We ran rev-vdW-DF2 on LaFeO3 (P4mm) and found that its largest spin moment on one atom is 3.429 μB and its median energy of the optical transitions is 1.400 eV. Experimentally, LaFeO3 (orthorhombic perovskite, Pnma) has an ordered moment of 4.6 μB (for Fe). When LiCd2GaSe3S (Cc) is calculated with DFT (PBEsol), the energy of formation is -0.71 eV/atom. We ran DFT (PBEsol) on Cu2SnAs2 (I-42d) and found that its volume is 20.2 Å³/atom. We ran DFT (PBEsol) on Cs2SnH5F (I4mm) (on the lattice of Rb2SnH5F) and found that its computed band gap is 2.04 eV. When BeCu2SnSe4 (Aem2) is calculated with DFT (PBEsol) (remark: doubtful: it relaxed to a cell whose proportions differ from the given one's by over 8%), the density of states within about 0.4 eV of the Fermi level is 0.269 states/eV per atom and the energy relative to the I-4 order is 61.07 meV/atom. When C12Cl8N4O2 (C2/m) is calculated with r2SCAN+D3(BJ), the hole mass (harmonic mean over directions) is 1.985 m_e. When Ti2Nb2MoNi (P4mm) is calculated with SevenNet-l3i5 (machine-learned potential), the energy of formation is -0.14 eV/atom. When Al5Pt4Mn (P4/mmm) is calculated with DFT (PBEsol), the density is 11.55 g/cm³, the mean distance to the nearest neighbour is 2.633 Å, the lattice constant a is 2.847 Å, the lattice constant c is 17.21 Å and the mean distance from the Al site to its 12 nearest neighbours is 2.715 Å. When V2Ti4C3N3 (P3m1) is calculated with r2SCAN+rVV10, the volume is 9.7 Å³/atom. We ran hybrid DFT (HSE06) on CsAcS2 (P6_3/mmc) and found that its elastic constant C33 is 56.15 GPa, its elastic constant C44 is 15.48 GPa, its Poisson's ratio (Hill average) is 0.272, its longitudinal speed of sound in a polycrystal is 3.458 km/s, its transverse speed of sound in a polycrystal is 1.934 km/s and its elastic Debye temperature is 196.1 K. When AgCu2Al4 (R-3m) is calculated with DFT (PBEsol), the volume is 14.8 Å³/atom. We ran DFT (PBEsol) on Ba2LaTaO6 (R-3) (remark: doubtful) and found that its mean electron mass is 0.84 m_e. We ran HSEsol on Hf5Os4Co (P4/mmm) (ε_biax = -3% in the (001) plane) and found that its net moment is 0.13 μB/atom. We ran DFT (r2SCAN) on InMnVF6 (P-31c) and found that its volume is 16.5 Å³/atom. When RhSeSO8 (Cm) is calculated with SCAN+rVV10, the reflectance at 589 nm is 11.73 %, the refractive index at 589 nm is 2.031, the extinction coefficient at 589 nm is 0.125, the refractive index at 193 nm is 1.510 and the extinction coefficient at 193 nm is 0.738. When Ta4MoFe3 (I4/mmm) is calculated with MACE-MPA-0 (machine-learned potential), the energy of formation is -0.16 eV/atom.